Crystal & Symmetry & measured & Theory & Result \\
\hline
Au$_{5}$Zn$_{3}$ & P4/mmm & - & r2SCAN & crystal density 15.21 g/cm³; mean NN distance 2.696 Å; lattice parameter a 3.239 Å; c 12.29 Å; mean bond length between the Zn site and its 10 nearest neighbours 2.799 Å \\
Ba2Zr2N5 & P4/mmm & - & r2SCAN & crystal density 5.505 g/cm³; mean NN distance 2.290 Å; lattice parameter a 4.185 Å; c 9.080 Å; mean bond length between the N site and its 2 nearest neighbours 2.138 Å \\
BaEr$_{2}$CoO$_{5}$ & Immm & a = 3.734, b = 5.77, c = 11.421 Å (single crystal, single-crystal X-ray diffraction, on the paper's own axes) & PBEsol & crystal density 8.629 g/cm³; mean NN distance 2.178 Å; lattice parameter a 3.624 Å; b-axis lattice constant 5.715 Å; c 11.35 Å; mean bond length between the Co site and its 2 nearest neighbours 1.812 Å \\
Hf$_{2}$Zr$_{7}$C$_{6}$ & P1 & - & r2SCAN & crystal density 7.608 g/cm³; mean NN distance 2.277 Å; lattice parameter a 5.764 Å; b-axis lattice constant 5.764 Å; c 8.325 Å; avg. 1NN shell distance (Zr site) 2.318 Å \\